First-principles data

crystal, space group, system, experimental value, theory, remark, highest Γ-point phonon frequency [cm-1]
BaPd2Sb2, #123, -1% biaxial strain in the (001) plane, -, PBEsol, without LO-TO splitting, 195
1T-NbTe2, #164, -1.5% biaxial strain in the (0001) plane, "unstrained NbTe2 (monoclinic distorted 1T, C2/m): highest zone-centre phonon = 254.1 cm⁻¹ (Raman spectroscopy)", PBE+D3(BJ), without LO-TO splitting, 265
InGaAl2S6, #146, -, -, MACE-MPA-0 (machine-learned potential), without LO-TO splitting, 340
WC-type TaAs, -, "+3% biaxial strain in the (0001) plane, other dimensions held", "unstrained TaAs (non-centrosymmetric body-centred tetragonal, I41md): highest zone-centre phonon = 260.9 cm⁻¹ (single crystal, 300 K, polarized Raman scattering)", PBE, without LO-TO splitting, 224
Tc2Al, I4/mmm, "-2.25% uniaxial strain along [001], other dimensions held", -, PET-OMAD-S (machine-learned potential), without LO-TO splitting, 370
SrHF, #216, on the lattice of BaHF, -, PET-OMat-S (machine-learned potential), without LO-TO splitting, 582
In2AlAs3, #119, -1.2% biaxial strain in the (110) plane, -, r²SCAN, without LO-TO splitting, 351
HfZrTi2Mo8, P3m1, -, -, PET-OMat-S (machine-learned potential), without LO-TO splitting, 325
GeSiO4, #65, -1% uniaxial strain along [001], -, PET-OMat-S (machine-learned potential), without LO-TO splitting, 843
Ga4P3As, Amm2, +2.25% uniaxial strain along [100], -, r²SCAN, without LO-TO splitting, 361
Ga2TeSe, #160, -, -, PBE+D3(BJ), without LO-TO splitting, 288
CuAu-I ordered InGaAs2, #115, +1.6% biaxial strain in the (001) plane, -, r²SCAN, without LO-TO splitting, 238
Bi2Te3, -, two-dimensional crystal, -, PBE, without LO-TO splitting, 142
LuTe3, -, two-dimensional crystal, -, PET-OMat-S (machine-learned potential), without LO-TO splitting, 136
SbGa5As6, #157, -, -, GFN1-xTB (tight binding), without LO-TO splitting, 240
CaF2, Fm-3m, +6.75% shear strain between [001] and [110], "unstrained CaF2 (fluorite, Fm-3m): highest zone-centre phonon = 320 cm⁻¹ (Raman spectroscopy)", revPBE, without LO-TO splitting, 299
Ti2CuAl, #47, -, -, PBE, without LO-TO splitting, 331
Ag6GeMoS8, Pm, -, -, PET-OMat-S (machine-learned potential), without LO-TO splitting, 437
PbTi2GeO6, P4mm, -, -, PBEsol, without LO-TO splitting, 791
Sc2La, #227, -, -, PBE, without LO-TO splitting, 153
Mo3Ni, #221, -, -, PBEsol, without LO-TO splitting, 268
TiN, -, -1.5% uniaxial strain along [001], -, PBE, without LO-TO splitting, 549
SnSi3, #160, +1.5% uniaxial strain along [0001], -, PBEsol, without LO-TO splitting, 453
AgCuI2, #156, -, -, SevenNet-l3i5+D3(BJ) (machine-learned potential), without LO-TO splitting, 147